Simulation summary

compound; symmetry; case; experiment; theory; result
hexagonal Zn3S2Se; P6_3mc; 6 GPa; -; HSE06; theoretical minimum direct band gap 3.148 eV
monoclinic Pb3ZrTiSnO9; Cm; -1.5% biaxial strain parallel to (010), zero out-of-plane strain; -; PBEsol; theoretical minimum direct band gap 2.829 eV
tetrabasic lead sulfate (Pb5SO8); -; +1% biaxial strain parallel to (001); -; HSEsol+SOC; theoretical minimum direct band gap 3.158 eV
Cu2GaAlSe4; Aem2; -; -; r2SCANh; theoretical minimum direct band gap 0.765 eV
MgTa2O6; P42/mnm; -4.5% biaxial strain in the (001) plane; unstrained MgTa2O6 (P42/mnm): band gap 4.28 eV (absorption edge in optical transmission); DSH; theoretical minimum direct band gap 5.740 eV
monoclinic In5AlP4Sb2; Cm; +1% uniaxial deformation along [010], cell otherwise fixed; -; HSE06; theoretical minimum direct band gap 0.455 eV
trigonal SrCa2As2; P-3m1; -; -; PBE0; theoretical minimum direct band gap 2.966 eV
monoclinic iridium pernitride (IrN2); P2_1/c; -2.25% biaxial strain parallel to (100); -; HSE06; "theoretical minimum direct band gap 1.826 eV; average in-plane stress (tensile positive) -25.31 GPa"